Q: What does DFT-r2SCAN give for the (013) surface plane of ZrIrSi (Pnma, No. 62)?
A: The surface energy per unit area is 2.28 J m⁻².

Q: What does DFT-HSE06 give for chalcopyrite CdSnP₂?
A: The calculated E_g^dir is 1.17 eV, the theoretical density is 4.77 g/cm³ and the signed distance to the hull of all other phases (positive above) is -17 meV atom⁻¹.
Measurements on it find a band gap of 1.17 eV and a density of 4.85 g/cm³ (chalcopyrite, 298 K, X-ray).

Q: What does DFT-PBEsol give for MnB₂ (P6/mmm, No. 191)?
A: The shear modulus μ is 180 GPa and the elastic modulus is 439 GPa.

Q: What does DFT-HSE06 give for Sr₄Ti₃O₁₀ (I4/mmm, No. 139)?
A: The calculated E_g is 3.36 eV.
In experiments on Sr4Ti3O10 (I4/mmm), the band gap is 3.39 eV (film, 49.3 nm, in the basal plane, ellipsometry and reflectivity).

Q: What does DFT-r2SCAN give for the (001) surface plane of ErMn₂Ge₂ (I4/mmm, No. 139)?
A: The electron work function is 3.29 eV.

Q: What does r2SCAN+rVV10 give for SiI₂Br (C2/m, No. 12)?
A: The theoretical density is 3.85 g/cm³, the signed distance to the hull of all other phases (positive above) is 7 meV atom⁻¹ and the energy of cohesion is 2.82 eV atom⁻¹.

Q: What does r2SCAN+rVV10 give for the (0001) surface plane of RaSrNI (R3̄m, No. 166)?
A: The surface energy per unit area is 0.53 J m⁻².

Task: estimate the DFT-r2SCAN result for the (112̄1) surface plane of K₂LiRuH₆ (P3̄m1, No. 164) (remark: may be polar).
Answer: surface energy per unit area 0.33 J m⁻²

Q: What does an independent-particle absorption spectrum (r2SCAN, shifted to G0W0's gap) give for Rb₂LiSbCl₆ (Fm3̄m, No. 225) (gap: G0W0, wavelength: 589, thickness: 500)?
A: The calculated energy of the absorption threshold above the fundamental gap is 0.39 eV, the RI at 589 nm is 1.81 and the Δn at 589 nm is 0.000.

Q: What does Boltzmann equation in PET-OMat, on a structure that the potential relaxed and DFT didn't give for YMnO3 (P63cm) (temperature: 300) (remark: without scattering by spins)?
A: The MLIP-based phonon thermal conductivity in the b direction at 300 K from Boltzmann transport theory is 8.92 W m⁻¹ K⁻¹ and the lattice thermal conductivity along the c axis at 300 K (BTE, MLIP) is 12.00 W m⁻¹ K⁻¹.

Q: What does r2SCAN+D4 give for C₆F₈ (P2₁/c, No. 14)?
A: The volume is 12.3 Å³ per atom.
In experiments on it, the volume is 12.88 Å³/atom (100 K, diffraction).

Task: estimate the DFT-r2SCAN result for CaInF₅ (C2/c, No. 15).
Answer: volume 11.8 Å³ per atom

Task: estimate the DFT-r2SCAN result for Mn₂Pd₃Sn (C2/m, No. 12).
Answer: shear modulus μ 44 GPa and elastic modulus 119 GPa

Task: estimate the DFT-r2SCAN result for B1 CaS.
Answer: volume 23.1 Å³ per atom
When it is measured, the volume is 23.03 Å³/atom (diffraction).

Q: What does DFT-r2SCAN give for BeAl2S4 (I-42m)?
A: The shear modulus μ is 39 GPa and the elastic modulus is 96 GPa.

Q: What does r2SCAN+rVV10 give for PbSe₃ (P2₁/m, No. 11)?
A: The volume is 29.5 Å³ per atom.

Q: What does DFT-r2SCAN give for the (110) surface plane of MgTeO₄ (P2/c, No. 13)?
A: The surface energy per unit area is 1.23 J m⁻².

Q: What does DFT-r2SCAN give for Fe₃Zn₄ (I4/mmm, No. 139)?
A: The theoretical density is 7.81 g/cm³, the signed distance to the hull of all other phases (positive above) is 61 meV atom⁻¹, the energy of cohesion is 2.80 eV atom⁻¹ and the DOS at the Fermi level is 0.49 per eV per atom.

Q: What does DFT-r2SCAN give for the (011̄5) surface plane of Ni₃Ir₂ (R3̄m, No. 166)?
A: The surface energy per unit area is 2.18 J m⁻².

Q: What does r2SCAN+U give for FeTiO3 (P-1)?
A: The theoretical density is 4.74 g/cm³ and the signed distance to the hull of all other phases (positive above) is -15 meV atom⁻¹.
Measurements on FeTiO3 (ilmenite, R-3) find a density of 4.79 g/cm³.

Q: What does DFT-r2SCAN give for MnAlGe (Fdd2, No. 43)?
A: The theoretical density is 6.14 g/cm³, the signed distance to the hull of all other phases (positive above) is 110 meV atom⁻¹, the energy of cohesion is 3.67 eV atom⁻¹ and the DOS at the Fermi level is 0.06 per eV per atom.
Experiment gives MnAlGe (tetragonal, P4/nmm) a density of 5.65 g/cm³.

Task: estimate the DFT-r2SCAN result for Fe₈Ga (R3̄, No. 148).
Answer: volume 11.9 Å³ per atom

Q: What does r2SCAN+rVV10 give for Zr5Sn3B (P63/mcm)?
A: The shear modulus μ is 84.9 GPa and the elastic modulus is 206 GPa.

Q: What does DFT-r2SCAN give for Fe₂Co₁₃ (P1̄, No. 2)?
A: The shear modulus μ is 81 GPa and the elastic modulus is 214 GPa.